Calculated properties

- hexagonal GeSb4Te7: HSE06@PBE (remark: doubtful: the step to a band edge, which was taken from another method's bands, may not hold here) theoretical E_g 0.24 eV [measured: GeSb4Te7 (amorphous): optical gap 0.5 eV (film, optical transmission)]
- cubic perovskite SrTiO3, -4.5% strain along [111], no Poisson relaxation: DFT (r2SCAN) theoretical E_g 2.15 eV [measured: unstrained SrTiO3 (cubic perovskite, Pm-3m): band gap 3.2 eV]
- willemite-II Si3N4 [I-43d], +2% biaxial strain in the (001) plane: HSE06@PBE theoretical E_g 5.34 eV [measured: unstrained Si3N4 (amorphous): band gap 5.0 eV (stoichiometric)]
- Sn3Si3N8 [Pm], +1.2% biaxial strain in the (010) plane: DFT-LDA theoretical E_g 1.47 eV
- trigonal ZnPbSSe [P3m1, #156], at 1.5 GPa: rSCAN theoretical E_g 0.93 eV
- half-Heusler TiNiSn: rev-vdW-DF2 theoretical E_g 0.48 eV
- monoclinic Ba2LaAg5S6 (barium lanthanum silver sulfide) [C2/m, #12]: HSE06@PBE theoretical E_g 2.36 eV
- PbZnSe2 [R3m]: HSE06@PBE theoretical E_g 1.24 eV
- cubic NbMo intermetallic [Pm-3m, #221]: PBE+D2 theoretical E_g 0.00 eV
- monoclinic TaVS5 (tantalum vanadium sulfide) [P2_1/m, #11]: DFT-LDA theoretical E_g 0.45 eV
- In2AgCuCl8 [P-4], on the lattice of Sc2AgCuCl8: HSEsol theoretical E_g 2.90 eV
- wurtzite AlP, +3% [1-100] uniaxial strain: GW (G₀W₀@PBE) theoretical E_g 2.47 eV [measured: unstrained AlP (F-43m): band gap 2.45 eV (300 K)]
- tetragonal RbAgO (rubidium silver oxide) [I4/mmm, #139], at the lattice parameters of CsAgO: HSE06@PBE theoretical E_g 2.91 eV
- LuInGa2O6 [P-3m1], -3% biaxial strain in the (0001) plane: WC theoretical E_g 1.79 eV
- rhombohedral Zr3Sn3N8 (zirconium tin nitride) [R3, #146]: HSE06@PBE theoretical E_g 2.02 eV
- monoclinic Zr4Ti2NbMoSi8 [Cm, #8], -2.4% [010] uniaxial strain: rSCAN theoretical E_g 0.00 eV
- wurtzite LiCl, +3% shear deformation between [0001] and [11-20]: GW (G₀W₀@PBE) theoretical E_g 8.89 eV [measured: unstrained LiCl (Fm-3m): band gap 9.5 eV (approximate, exciton absorption not clearly separated, optical absorption)]
- hexagonal WMoSe2Te2 [P-6m2, #187]: HSE06@PBE theoretical E_g 0.98 eV
- parkerite-type Pd3Bi2Se2, +3% biaxial strain in (010), no Poisson relaxation: DFT (PBEsol) theoretical E_g 0.00 eV [measured: unstrained Pd3Bi2Se2 (C2/m): band gap 0 eV (a metal, no gap)]
- orthorhombic YSc2N3 (yttrium scandium nitride) [Immm, #71]: DFT (PBE) (remark: doubtful: so small a gap may close between the k-points) theoretical E_g 0.02 eV
- Cu2GaAlO4 [P-3m1], +1% uniaxial strain along [11-20]: PBE0 theoretical E_g 3.60 eV [measured: unstrained CuAl0.5Ga0.5O2 (alloy, R-3m): band gap 2.84 eV (optical absorption)]
- triclinic ZrTiSi2O8 [P1, #1]: r²SCAN0 theoretical E_g 6.95 eV
- trigonal IrRhNiAl3 intermetallic [P3m1, #156]: vdW-DF-cx theoretical E_g 0.00 eV
- tetragonal MgGeO2 [P4/nmm, #129]: rev-vdW-DF2 theoretical E_g 0.93 eV